First-principles data

SevenNet-0 (machine-learned potential) predicts that La2ScAlO6 (space group R-3, no. 148) has a volume per atom of 12 Å^3/atom.
optB88-vdW predicts that ordered Ge0.625Si0.375 (space group Cm, no. 8) has a volume per atom of 23 Å^3/atom.
PBEsol predicts that In2PAs (space group Cm) has a volume per atom of 27 Å^3/atom.
PET-MAD-S 1.6+D3(BJ) (machine-learned potential) gives ordered W0.25Mo0.75S0.75Se1.25 (space group P3m1, no. 156) (+1.5% biaxial strain in the (0001) plane) a volume per atom of 20 Å^3/atom.
PET-OMat-S (machine-learned potential) predicts that Co3NiSi8 (space group I4/mmm, no. 139) (+1% biaxial strain in the (001) plane) has a volume per atom of 13 Å^3/atom.
PBEsol predicts that ordered GeS0.25Se0.75 (space group P4/mmm, no. 123) has a volume per atom of 21 Å^3/atom.
As measured, unstrained HfO2 (P21/c) has a volume of 11.53 Å³/atom (diffraction). PET-MAD-S 1.6 (machine-learned potential) gives monoclinic hafnium dioxide (space group P21/c, no. 14) (+0.8% uniaxial strain along [010]) a volume per atom of 12 Å^3/atom.
PBE predicts that Dy4Mn2Ga5 (space group P2/m, no. 10) has a volume per atom of 21 Å^3/atom.
In the lab, Zr (P63/mmc) shows a volume of 23.28 Å³/atom (diffraction). AM05 gives hexagonal close-packed zirconium a volume per atom of 23 Å^3/atom.
PBE+D4 predicts that NaLi2Bi3S6 (space group C2/m, no. 12) (-1.5% biaxial strain in the (010) plane) has a volume per atom of 21 Å^3/atom.
When HfZn2 (Fd-3m) is measured, the volume is 16.34 Å³/atom (diffraction). r²SCAN gives C15 HfZn2 (space group Fd-3m, no. 227) a volume per atom of 16 Å^3/atom.
PBE predicts that Pb2SnTiO6 (space group Pmm2) has a volume per atom of 15 Å^3/atom.